Simulation summary

- Fe7O8 (R-3m, rhombohedral): r²SCAN (remark: doubtful: it includes the strain energy of another functional's geometry) formation energy per atom -1.39 eV/atom
- Zr2HfNb2N5 (R3m, rhombohedral): AM05 (remark: doubtful: it includes the strain energy of another functional's geometry) formation energy per atom -1.56 eV/atom
- SnSi4C5 (P3m1), +4.5% uniaxial strain along [11-20]: PET-OMAD-S+D3(BJ) (machine-learned potential) average volume per atom 11.5 Å3/atom
- zinc-blende boron phosphide, +0.8% biaxial strain in the (001) plane: GGA-PBE average volume per atom 11.9 Å3/atom; vs expt.: unstrained BP (F-43m): volume = 11.68 Å³/atom (diffraction)
- Ca4ZnO5 (I4/mmm): GGA-PBE me* 0.46 m_e
- L11 PtCu, +1% biaxial strain in the (0001) plane: EAM (force field) E_strained − E_unstrained 2.577 meV/atom, mean biaxial stress (tension positive) 3.181 GPa
- bcc niobium metal: GGA-PBE compression modulus 168 GPa; vs expt.: bulk modulus = 171 GPa (bcc)
- CdVO3 (P4mm, tetragonal), on the lattice of PbVO3: GGA-PBEsol lowest zone-center optical phonon frequency (negative if imaginary) 88.14 cm^-1
- TiWO4 (Cmmm, orthorhombic), -2.4% biaxial strain in the (001) plane: CHGNet 0.3.0 (machine-learned potential) (remark: doubtful: it relaxed to a cell whose proportions differ from the given one's by over 8%) average volume per atom 11.3 Å3/atom
- Ba2TiTaO6 (P4/mmm, tetragonal): SevenNet-l3i5 (machine-learned potential) formation energy per atom -3.01 eV/atom
- Hf2WVO8 (C2/m, monoclinic), -3% biaxial strain in the (001) plane: MACE-MPA-0 (machine-learned potential) average volume per atom 12.0 Å3/atom
- cubic SZO (Pm-3m, cubic): MACE-MPA-0 (machine-learned potential) (remark: without LO-TO splitting) top zone-centre optical mode 550 cm^-1
- Cu3VSeS3 (R3m, rhombohedral), +0.75% biaxial strain in the (0001) plane: r²SCAN lattice strain perpendicular to the (0001) planes -0.607 %
- Ge3Sn3N8 (P-6): PET-MAD-S 1.6 (machine-learned potential) average volume per atom 14.3 Å3/atom
- Li2SnN2 (P-3m1), +3.38% shear strain between [0001] and [1-100]: r²SCAN+rVV10 (remark: without LO-TO splitting) top zone-centre optical mode 601 cm^-1
- CaHgBr3 (R3c): PET-MAD-S 1.6 (machine-learned potential) (remark: without LO-TO splitting) top zone-centre optical mode 179 cm^-1